{"compound": "MgZn3Se4", "space_group": "I-42m", "method": "r2SCAN meta-GGA", "lattice thermal conductivity in its best direction at 300 K by the Boltzmann equation in r2SCAN [W/(m K)]": 12.92, "mean lattice thermal conductivity with one isotope of each element at 300 K by the Boltzmann equation in r2SCAN [W/(m K)]": 13.45, "share of the heat-carrying phonons' scattering that is by four-phonon collisions at 300 K by the Boltzmann equation in r2SCAN [%]": 14.8, "free path beyond which half of the heat is carried at 300 K by the Boltzmann equation in r2SCAN [nm]": 161.7, "lattice thermal conductivity along a at 300 K by the Boltzmann equation in r2SCAN [W/(m K)]": 12.92, "lattice thermal conductivity along b at 300 K by the Boltzmann equation in r2SCAN [W/(m K)]": 12.92}
{"compound": "cubic Y2O3", "method": "HSE06 hybrid DFT", "lattice thermal conductivity along a at 300 K by the Boltzmann equation in HSE06 [W/(m K)]": 12.93, "lattice thermal conductivity along b at 300 K by the Boltzmann equation in HSE06 [W/(m K)]": 12.93, "lattice thermal conductivity along c at 300 K by the Boltzmann equation in HSE06 [W/(m K)]": 12.93, "free path beyond which half of the heat is carried at 300 K by the Boltzmann equation in HSE06 [nm]": 126.2, "mean lattice thermal conductivity with one isotope of each element at 300 K by the Boltzmann equation in HSE06 [W/(m K)]": 13.02, "share of the heat-carrying phonons' scattering that is by four-phonon collisions at 300 K by the Boltzmann equation in HSE06 [%]": 2.0, "experimental value": "thermal conductivity 13.5 W/(m K) (approximate value), thermal conductivity 14 W/(m K) (293 K)"}
{"compound": "CsZnCl3", "space_group": "C2/m, No. 12", "method": "r2SCAN+rVV10", "formation energy [eV per atom]": -1.85}
{"compound": "NbMo5 (001)", "space_group": "Cmmm, No. 65", "method": "r2SCAN+rVV10", "surface energy [J/m²]": 3.28}
{"compound": "ordered Sc0.25Al0.75N", "space_group": "Pmn21, No. 31", "system": "pH: 7", "method": "a Pourbaix diagram (r2SCAN, with tabulated energies of ions and oxides)", "driving force to decompose in water at pH 7 and 1.23 V [eV per atom]": 3.12, "share of its atoms other than O and H that dissolve or leave as gas at pH 7 and 1.23 V [%]": 50, "volume of the solids with oxygen that it turns into at pH 7 and 1.23 V, over its own": 1.9}
{"compound": "UZr5C6", "space_group": "C2/m", "method": "r2SCAN meta-GGA", "bulk modulus [GPa]": 230}
{"compound": "Bi4GeTe7", "space_group": "P-3m1", "method": "AMSET without the carriers' screening of phonons (r2SCAN's bands fitted to HSE06's, with spin-orbit coupling)", "rate at which polar phonons scatter holes in the pure crystal at 600 K [per ps]": 88.5}
{"compound": "scheelite ThGeO4", "method": "HSE06 hybrid DFT", "net magnetic moment [μB per atom]": 0.00}
{"compound": "ZrCoBe", "space_group": "Pnma, No. 62", "method": "r2SCAN, harmonic", "lowest optical phonon at Γ (negative if imaginary) by r2SCAN [cm⁻¹]": 118, "highest phonon at Γ without the LO shift by r2SCAN [cm⁻¹]": 504, "lowest phonon among the waves that double the cell (negative if imaginary) by r2SCAN [cm⁻¹]": 69, "most imaginary phonon (negative, or 0 if there is none) by r2SCAN [cm⁻¹]": 0, "top of the phonon spectrum by r2SCAN [cm⁻¹]": 507, "mean phonon frequency by r2SCAN [cm⁻¹]": 265}
{"compound": "Sr2Rh4PtB4", "space_group": "Fmmm", "system": "(010) surface", "method": "r2SCAN meta-GGA", "work function [eV]": 2.65}
{"compound": "CuCd2GaTe4", "space_group": "I-42m, No. 121", "method": "r2SCAN+rVV10", "lattice thermal conductivity along a at 300 K by the Boltzmann equation in r2SCAN [W/(m K)]": 4.54, "lattice thermal conductivity along b at 300 K by the Boltzmann equation in r2SCAN [W/(m K)]": 4.54, "lattice thermal conductivity along c at 300 K by the Boltzmann equation in r2SCAN [W/(m K)]": 3.76, "free path beyond which half of the heat is carried at 300 K by the Boltzmann equation in r2SCAN [nm]": 96.3, "mean lattice thermal conductivity with one isotope of each element at 300 K by the Boltzmann equation in r2SCAN [W/(m K)]": 4.34, "share of the heat-carrying phonons' scattering that is by four-phonon collisions at 300 K by the Boltzmann equation in r2SCAN [%]": 18.9}
{"compound": "cubic perovskite SrSnO3", "method": "r2SCAN meta-GGA", "electrons' distance to the next band at their edge [eV]": 3.65, "holes' least distance to the next band, among the states near their edge [eV]": 0.00, "hole mass in the lightest direction [mₑ]": 1.87, "hole mass in the heaviest direction [mₑ]": 1.87, "distance from the holes' edge to the other spin's [eV]": 0.00, "holes' distance to the next band at their edge [eV]": 0.00}
{"compound": "W3B", "space_group": "Cmcm", "system": "(010) surface", "method": "r2SCAN meta-GGA", "surface energy [J/m²]": 3.09}
{"compound": "Hf5BSb3", "space_group": "P63/mcm", "method": "Ziman's formula (on r2SCAN's electron-phonon coupling, with PBEsol's spin-orbit correction)", "rise of the phonon-limited resistivity with temperature at 300 K in r2SCAN, with any correction for spin-orbit coupling [% per K]": 0.364}
{"compound": "AgNb2Se4", "space_group": "Pmc21, No. 26", "method": "r2SCAN+rVV10", "net magnetic moment [μB per atom]": 0.00}
{"compound": "RuBe2", "space_group": "P63/mmc", "method": "r2SCAN meta-GGA", "formation energy [eV per atom]": -0.34}